HZO (P-1, #2) by r2SCAN -> ΔH_f -3.80 eV per atom
Cu2NaO2 (Pnma, #62) by r2SCAN -> ΔH_f -1.00 eV per atom
CsBaPS4 (Pnma) by r2SCAN -> modulus of elasticity in shear 10 GPa, modulus of elasticity 27 GPa
ZrMoSi (Pnma) by RPBE (remark: −2.57 eV on another face) -> CO adsorption energy (RPBE) -1.967 eV
MnInO3 (P63/mmc) by r2SCAN -> ΔH_f -1.97 eV per atom
RuBi24Sb7S48(111) surface (P1, #1) by r2SCAN+rVV10 -> surface energy γ 0.30 J/m2
Pt2CuTe6 (P-31m, #162) by r2SCAN+D4 -> modulus of elasticity in shear 33 GPa, modulus of elasticity 82 GPa
HfSr4O6 (R-3c, #167), Co(i) by the study of a defect (r2SCAN, against HSE06's band edges) -> formation energy of the defect with the Fermi level at mid-gap, under growth conditions that favour it 3.29 eV, midgap interstitial formation energy E_form relative to the elemental phase 3.29 eV
Cu4Y3Ge4(001) surface (Immm, #71) by r2SCAN -> surface energy γ 1.57 J/m2
Al4GaSb5(010) surface (Imm2, #44) by r2SCAN+rVV10 -> surface energy γ 0.72 J/m2
Ta2SnO6 (Pnma, #62) by QSGW -> smallest direct gap from quasiparticle self-consistent GW 4.40 eV
LaAsTe (Pnma, #62) by derived from HSE06, and from the study of doping limits (r2SCAN, against HSE06's band edges) -> separation of the n-type and p-type Fermi-level pinning energies 1.53 eV
SnMgCu2Te4 (I-4, #82) by r2SCAN -> modulus of elasticity in shear 20 GPa, modulus of elasticity 53 GPa
wurtzite cadmium telluride (P63mc, #186) by G0W0 with spin-orbit coupling -> calculated bandgap 1.59 eV [measured: CdTe (wurtzite, P63mc): band gap 1.53 eV (nanostructure, micro-photoluminescence)]
beta-sodium ferrite by r2SCAN+U -> ΔH_f -1.80 eV per atom [measured: formation enthalpy -698.3 kJ/mol (orthorhombic, 298 K)]
Cu8MnAl15O32 (C2/m) by r2SCANh (remark: the magnetic order is undecided) -> maximum local moment m_max 2.65 μ_B, magnetic polarization J 0.09 T, FM stabilisation energy against the most favourable competing order -3 meV per magnetic atom